PET-OMat-S (machine-learned potential) run on FeCo4 (Immm, No. 71) finished: V/N = 11.0 Å^3/atom
PBEsol run on delafossite copper indium oxide finished: V/N = 13.5 Å^3/atom; vs experimental value: volume 13.60 Å³/atom (diffraction)
PET-MAD-S 1.6 (machine-learned potential) run on ordered Ga0.25Al0.75Sb0.5As0.5 (Pm, No. 6) finished: V/N = 26.0 Å^3/atom
MACE-MPA-0+D3(BJ) (machine-learned potential) run on Sb2SSeI2 (Pmc21, No. 26) finished: V/N = 31.0 Å^3/atom
PBE run on InGaO3 (R32, No. 155) finished: V/N = 11.6 Å^3/atom; vs experimental value: InGaO3 (P63/mmc): volume 11.42 Å³/atom (diffraction)
MACE-MPA-0 (machine-learned potential) run on ordered Ge0.5Si0.5O2 (P21, No. 4) finished: V/N = 15.9 Å^3/atom
PBE run on L12 Fe3Pt finished: V/N = 13.1 Å^3/atom; vs experimental value: volume 12.97 Å³/atom (diffraction)
PBE+D3(BJ) run on caesium silver bismuth bromide (Fm-3m, No. 225) finished: V/N = 36.7 Å^3/atom
PBE run on Al3BN4 (P-43m, No. 215) finished: V/N = 9.4 Å^3/atom
PBEsol run on BaPb3S4O12 (Pm, No. 6) finished: V/N = 15.0 Å^3/atom
PBEsol run on Zr2NiZnAl2 (C2/m, No. 12) finished: V/N = 16.5 Å^3/atom
MACE-MPA-0 (machine-learned potential) run on SnSi3 (P3m1) finished: V/N = 24.0 Å^3/atom